Computed values

Experimentally, GaLiSiO4 (R3) at ambient pressure has a volume of 11.64 Å³/atom (diffraction). According to DFT-PBEsol, GaLiSiO4 in I212121 (pressure: 3 GPa) has a volume of 10.4 Å^3/atom.